Calculated properties

Q: What does DFT-r2SCAN give for tetragonal Al₂Se₂Te in I4₁md?
A: The static ε_r is 7.5.

Q: What does DFT-PBEsol give for LiNbO2 in P63/mmc (-3% uniaxial strain along [11-20], other dimensions held)?
A: The static ε_r is 14.0.

Q: What does DFT-r2SCAN give for rhombohedral Ag₃TiF₇ in R3m (ε_[112̄0] = -2%, uniaxial)?
A: The static ε_r is 9.1.

Experiment gives LuNbO4 (C2/c) a static permittivity of 17.4 (ceramic, microwave frequency (GHz)).
Q: What does DFT-PBEsol give for LuNbO4 in Cmc21?
A: The static ε_r is 30.4.

When Bi2O3 (P21/c) is measured, the static permittivity is 18.2 (298 K, at 2 MHz).
Q: What does DFT-PBEsol give for Bi2O3 in P-421c?
A: The static ε_r is 35.7.

Task: estimate the DFT-r2SCAN result for tetragonal Na₂HgS₂ in I4/mmm (at the lattice parameters of Na₂HgSe₂).
Answer: static ε_r 8.6

Task: estimate the DFT-r2SCAN result for CsRbAuP in Ama2 (remark: doubtful).
Answer: static ε_r 13.7

Task: estimate the DFT-PBEsol result for orthorhombic SrAl₂Te₄ in Cccm.
Answer: static ε_r 11.6

Q: What does DFT-r2SCAN give for trigonal Ca₂ZnO₃ in P3̄m1?
A: The static ε_r is 22.2.

Q: What does DFT-PBEsol give for monoclinic CuAgGa₂Br₈ in C2 (P = 3 GPa)?
A: The static ε_r is 6.2.

Task: estimate the DFT-PBEsol result for rhombohedral RbPt₂Se₃ in R3̄m (remark: doubtful).
Answer: static ε_r 12.2

Task: estimate the DFT-r2SCAN result for monoclinic SbNO in Cc.
Answer: static ε_r 7.3

Experiment gives unstrained RbTaO3 (Pm-3m) a static permittivity of 1500 (300 K, LCR meter).
Q: What does DFT-PBEsol give for cubic perovskite RbTaO₃ (at the lattice parameters of KTaO₃) (remark: doubtful: two programs disagree under PBEsol)?
A: The static ε_r is 216.3.

Task: estimate the DFT-PBEsol result for PbCd3Se2S2 in C2 (+4.5% shear strain between [001] and [010]).
Answer: static ε_r 11.8

Task: estimate the DFT-PBEsol result for Sr2Ca4Te3Se3 in C2/m.
Answer: static ε_r 13.3

Q: What does DFT-r2SCAN give for orthorhombic KRb₃Br₄F₄ in Amm2?
A: The static ε_r is 8.2.